Task: estimate the r²SCAN result for TiTaC2 [Pmmn, orthorhombic] (+1.5% shear strain between [001] and [100]).
Answer: lowest q = 0 optical phonon frequency ν_opt (minus sign if imaginary) 119.9 cm-1

Q: What does r²SCAN give for ordered In0.5Ga0.5As [Cm, monoclinic] (+1.6% uniaxial strain along [010])?
A: The computed smallest direct gap is 0.378 eV.
As measured, In0.5Ga0.5As (alloy, F-43m) has a band gap of 0.72 eV (polycrystal, 300 K, direct, n = 5e16 to 2.5e18 cm-3, photoconductivity).

Task: estimate the GGA-PBEsol result for K2PdC2 [P-3m1, trigonal] (remark: without LO-TO splitting).
Answer: maximum zone-center phonon frequency (no LO-TO splitting) 1849 cm-1
In the lab, it shows a highest zone-centre phonon of 1850 cm⁻¹ (powder, Raman).

Task: estimate the GGA-PBEsol result for Ge2Bi2Te5 [Cm] (-3% uniaxial strain along [010]).
Answer: longest Te bond length in the first coordination shell 3.323 Å and average lateral strain 0.306 %

Q: What does RPBE give for La2FeAlO6 [P4/mmm, tetragonal] (remark: doubtful: it includes the strain energy of another functional's geometry)?
A: The formation energy from the elements is -2.7 eV atom⁻¹.

Task: estimate the r²SCAN result for MoRh3 [P63/mmc, hexagonal] (on the lattice of MoCo3) (remark: doubtful).
Answer: density of states within about 0.2 eV of the Fermi energy 0.600 states/eV per atom

Task: estimate the r²SCAN result for WMoS4 [P-6m2] (+5.4% shear strain between [1-100] and [0001]) (remark: doubtful).
Answer: electron effective mass 0.55 m₀

Task: estimate the HSE06@PBE result for Li2TaNbO6 [C2/c].
Answer: computed smallest direct gap 5.895 eV